Task: estimate the DFT (LDA) result for Zn substituting for Al in θ-Al2Cu [I4/mcm] (1 in 16).
Answer: density of states within about 0.4 eV of the Fermi level 0.360 states/eV per atom

Q: What does DFT-PBEsol give for Hf substituting for Nb (3-fold site) in Ta2NbN3 [P3] (1 in 6)?
A: The density of states within about 0.4 eV of the Fermi level is 0.092 states/eV per atom.

Q: What does DFT-r2SCAN give for an In atom occupying an Al lattice site (In_Al) (site 2 of 2) in SrCaAl4Si4 [P2/m] (25% In substitution)?
A: The density of states within about 0.4 eV of the Fermi level is 0.096 states/eV per atom.

Task: estimate the vdW-DF2 result for In2AlAsSb2 [P3m1] (remark: doubtful).
Answer: density of states within about 0.4 eV of the Fermi level 0.056 states/eV per atom

Task: estimate the SCAN result for face-centered cubic ruthenium.
Answer: density of states within about 0.4 eV of the Fermi level 0.982 states/eV per atom, Drude plasma energy (mean over directions) 11.00 eV and resistivity times mean free path, ρλ (mean over directions) 3.494 10⁻¹⁶ Ω m²
Measurements on Ru (P63/mmc) find a product of resistivity and mean free path of 5.06 10⁻¹⁶ Ω m² (film, by Fuchs' model, Fuchs-Sondheimer fit of resistivity against thickness).

Task: estimate the MS2 result for A15 Nb3Pb [Pm-3n].
Answer: density of states within about 0.4 eV of the Fermi level 1.144 states/eV per atom

Q: What does DFT-PBE give for a neutral Gd monovacancy (V_Gd) in LaGdH6 [R-3m] (periodic cell with 32 atoms) (remark: doubtful)?
A: The density of states within about 0.4 eV of the Fermi level is 0.115 states/eV per atom and the spin polarisation near the Fermi level is 9.19 %.

Task: estimate the SCAN result for a W atom occupying a Ti lattice site (W_Ti) in ZrTiSi4 [F222] (25% W substitution).
Answer: density of states within about 0.4 eV of the Fermi level 0.269 states/eV per atom

Task: estimate the DFT-PBE result for IrPd2 [P-3m1].
Answer: density of states within about 0.4 eV of the Fermi level 1.519 states/eV per atom

Task: estimate the DFT-PBEsol result for a neutral Ni monovacancy (V_Ni) in ε-nickel nitride (periodic cell with 24 atoms).
Answer: density of states within about 0.4 eV of the Fermi level 0.710 states/eV per atom

Task: estimate the PW91 result for a neutral O interstitial in rock-salt ScP [Fm-3m] (32-atom cell).
Answer: density of states within about 0.4 eV of the Fermi level 0.143 states/eV per atom

Q: What does DFT-r2SCAN give for Se substituting for N (next to 4 Ti and 2 Zr) in ZrTiN [Cmmm] (1 in 8)?
A: The density of states within about 0.4 eV of the Fermi level is 0.497 states/eV per atom.

Task: estimate the DFT (LDA) result for a neutral Ir vacancy in fcc Ir [Fm-3m] (36-atom cell).
Answer: density of states within about 0.4 eV of the Fermi level 1.007 states/eV per atom

Q: What does DFT-r2SCAN give for FeCoNi [I4mm]?
A: The density of states within about 0.4 eV of the Fermi level is 0.766 states/eV per atom, the spin polarisation near the Fermi level is -66.56 % and the largest spin moment on one atom is 2.875 μB.

Q: What does r²SCAN+rVV10 give for a Mo atom occupying a W lattice site (Mo_W) in TiW2CN2 [P-6m2] (1 of 8 replaced)?
A: The density of states within about 0.4 eV of the Fermi level is 0.233 states/eV per atom.

Q: What does DFT-PBE give for a neutral Fe monovacancy (V_Fe) in daubréelite (iron chromium sulfide) (periodic cell with 28 atoms)?
A: The density of states within about 0.4 eV of the Fermi level is 0.436 states/eV per atom, the spin polarisation near the Fermi level is 84.31 %, the net spin moment of the cell is 10.07 μB and the largest spin moment on one atom is 3.214 μB.

Q: What does DFT (LDA) give for a neutral Zr monovacancy (V_Zr) in ZrAl3 (zirconium trialuminide) [C2/m] (periodic cell with 32 atoms)?
A: The density of states within about 0.4 eV of the Fermi level is 0.309 states/eV per atom.

Task: estimate the DFT-PBEsol result for the (11-20) surface of NiAs-type CrSb [P63/mmc] (8.0 Å film).
Answer: density of states within about 0.4 eV of the Fermi level 0.603 states/eV per atom, spin polarisation near the Fermi level 40.21 % and largest spin moment on one atom 3.478 μB

Task: estimate the DFT-PBE result for a Sr atom occupying an Y lattice site (Sr_Y) in YCoGa5 [P4/mmm] (1 of 4 replaced).
Answer: density of states within about 0.4 eV of the Fermi level 0.350 states/eV per atom

Task: estimate the DFT-r2SCAN result for Pd substituting for Ag (site 1 of 2) in epsilon-Ag3Sn [Pmmn] (1 in 24).
Answer: density of states within about 0.4 eV of the Fermi level 0.258 states/eV per atom

Task: estimate the AM05 result for Al substituting for Ge in CdGeN2 [P3m1] (under +1% of biaxial strain in the (0001) plane (on the ordered crystal's own axes), 25% Al).
Answer: density of states within about 0.4 eV of the Fermi level 0.229 states/eV per atom

Q: What does DFT-r2SCAN give for a neutral C interstitial in L12 Ni3Pt [Pm-3m] (32-atom cell)?
A: The density of states within about 0.4 eV of the Fermi level is 1.144 states/eV per atom, the spin polarisation near the Fermi level is -65.01 %, the net spin moment of the cell is 19.41 μB and the largest spin moment on one atom is 0.870 μB.

Q: What does DFT (LDA) give for La3YAl8 [P-4m2]?
A: The density of states within about 0.4 eV of the Fermi level is 0.565 states/eV per atom.

Task: estimate the DFT-PBEsol result for CuMg [Pm-3m].
Answer: density of states within about 0.4 eV of the Fermi level 0.291 states/eV per atom

Q: What does DFT-PBE give for Ru2Si [Pnma]?
A: The density of states within about 0.4 eV of the Fermi level is 0.774 states/eV per atom.

Task: estimate the DFT-PBE result for an As atom occupying a Si lattice site (As_Si) (next to 3 Mo, 5 Si and 2 W) in W2MoSi6 [C2/m] (1 of 18 replaced).
Answer: density of states within about 0.4 eV of the Fermi level 0.171 states/eV per atom

Q: What does DFT (LDA) give for Ag3Au2Bi [R32]?
A: The density of states within about 0.4 eV of the Fermi level is 0.281 states/eV per atom and the energy of mixing from Au5Bi and Ag5Bi in the R32 structure is -27.19 meV/atom.

Q: What does DFT-PBE give for a neutral S vacancy (site 2 of 4) in a sheet of HfZr2TaS8 (24-atom cell) (remark: doubtful)?
A: The density of states within about 0.4 eV of the Fermi level is 0.404 states/eV per atom.

Task: estimate the DFT-r2SCAN result for a neutral Si-on-C antisite (site 8 of 8) in MoSi3C4 [Cm] (32-atom cell).
Answer: density of states within about 0.4 eV of the Fermi level 0.183 states/eV per atom

Q: What does DFT (LDA) give for a Ge atom occupying a P lattice site (Ge_P) (next to 1 Al, 2 B and 1 P) in AlBP2 [C2/m] (1 of 24 replaced)?
A: The density of states within about 0.4 eV of the Fermi level is 0.086 states/eV per atom.

Q: What does r²SCAN+rVV10 give for Au substituting for Co in fluorite-type CoSi2 [Fm-3m] (1 in 8)?
A: The density of states within about 0.4 eV of the Fermi level is 0.247 states/eV per atom.

Task: estimate the DFT-PBE result for a neutral W monovacancy (V_W) in AlWCN [P3m1] (periodic cell with 36 atoms).
Answer: density of states within about 0.4 eV of the Fermi level 0.332 states/eV per atom